First-principles data

Q: What does PET-OMat-S (machine-learned potential) give for TiV2CN2 in P3m1, no. 156?
A: The arithmetic mean of the Voigt and Reuss shear moduli is 187.9 GPa, the aggregate Young's modulus Y (VRH) is 465.5 GPa, the elastic stiffness constant C11 is 559.6 GPa, the elastic stiffness constant C12 is 155.0 GPa, the elastic stiffness constant C13 is 125.5 GPa and the elastic stiffness constant C33 is 757.3 GPa.

Task: estimate the r2SCAN result for ZnTeO4 in P2/c (at 8 GPa) (remark: without LO-TO splitting).
Answer: highest optical phonon frequency at Γ 828 cm^-1

Q: What does r2SCAN give for NbV2B6 in P6/mmm?
A: The average volume per atom is 8.3 Å^3/atom.

Task: estimate the r2SCAN result for Bi2Ge2O7 in C2/m (at 12 GPa).
Answer: unit-cell parameter a 7.194 angstrom, b-axis lattice constant 7.525 angstrom, lattice parameter c 4.982 angstrom, ρ 8.368 g cm⁻³, mean nearest-neighbour distance 1.829 angstrom and Ge-site bond length averaged over the 4 nearest neighbours 1.747 angstrom

Task: estimate the MACE-MPA-0 (machine-learned potential) result for Ag2In2SnSb in P-4m2.
Answer: ΔE_f 0.00 eV per atom

Task: estimate the HSEsol result for SrCaO2 in I41/amd (+1.5% uniaxial strain along [110]).
Answer: calculated E_g (direct) 4.881 eV

Task: estimate the PBEsol result for K2CdSiSe4 in I-42m, no. 121.
Answer: minimum optical phonon frequency ω_min at the Γ point (imaginary modes negative) 59.09 cm^-1, average high-frequency dielectric constant 5.484, mean long-wavelength refractive index 2.342 and optical anisotropy Δn (n_e − n_o) 0.333

Task: estimate the PBEsol result for Sr2CuGa in R3m, no. 160 (remark: without LO-TO splitting).
Answer: highest optical phonon frequency at Γ 183 cm^-1

Q: What does PBEsol give for Hf2Ni2GaSb in I-42d, no. 122?
A: The ΔE_f is -0.69 eV per atom.

Task: estimate the r2SCAN result for AlBN2 in P3m1 (+1% biaxial strain in the (0001) plane, other dimensions held).
Answer: energy difference ΔE with respect to the unstrained lattice 2.807 meV per atom and average in-plane stress (σ_xx + σ_yy)/2 (tensile > 0) 5.928 GPa

Task: estimate the PBEsol result for Cd5Cu in Pmmm, no. 47 (at the lattice parameters of Ag5Cu).
Answer: electron-phonon interaction constant lambda 0.254 and electronic mean free path ℓ at room temperature 24.92 nm

Task: estimate the HSE06 result for InAl6Sb3As4 in C2/m (at 8 GPa).
Answer: density of states N(E) averaged over approximately E_F ± 0.4 eV 0.263 states/eV per atom

Q: What does HSE06 give for TiMoGe in P4/nmm, no. 129?
A: The average volume per atom is 15.2 Å^3/atom.

Q: What does r2SCAN+rVV10 give for Ba2Ca2SiGeSe8 in Pm, no. 6 (remark: doubtful: it includes the strain energy of another functional's geometry)?
A: The ΔE_f is -1.56 eV per atom.

Task: estimate the PBEsol result for pseudowollastonite-type strontium metasilicate (biaxial ε_∥ = -1.6%, (100) plane).
Answer: calculated energy band gap 4.72 eV

Q: What does PBEsol give for scheelite strontium tungstate (remark: doubtful)?
A: The lattice thermal conductivity perpendicular to the c axis at room temperature is 2.574 W/(m K).
Measurements on it find a thermal conductivity of 3.133 W/(m K) (in the basal plane, 303.15 K, laser flash diffusivity with DSC specific heat).

Q: What does r2SCAN+rVV10 give for Cd7S2Se3Te2 in R3m, no. 160?
A: The harmonic mean of the directional hole effective masses is 0.267 mₑ.

Q: What does HSEsol+SOC give for Lu2ZrInO in P4/mmm, no. 123 (at the lattice parameters of Y2ZrInO)?
A: The density of states N(E) averaged over approximately E_F ± 0.2 eV is 0.641 states/eV per atom.

Task: estimate the RPA@r2SCAN result for B7NP6 in R3, no. 146.
Answer: ΔE_f -0.46 eV per atom

Task: estimate the r2SCAN+SOC result for Y4Rh4PbSi3 in I4mm.
Answer: ΔE_f -0.94 eV per atom

Task: estimate the HSE06 result for AlTe (aluminum monotelluride) in Fm-3m, no. 225 (uniaxial [001] strain of +1.5%) (remark: without LO-TO splitting).
Answer: highest optical phonon frequency at Γ 148 cm^-1

Q: What does r2SCAN give for BeHg3Te4 in P-43m, no. 215?
A: The ΔE_f is -0.23 eV per atom.

Task: estimate the r2SCAN result for Ga5N2As3 in Imm2.
Answer: ΔE_f -0.31 eV per atom

Task: estimate the vdW-DF-cx result for SrHN in Pnma, no. 62.
Answer: ΔE_f -0.99 eV per atom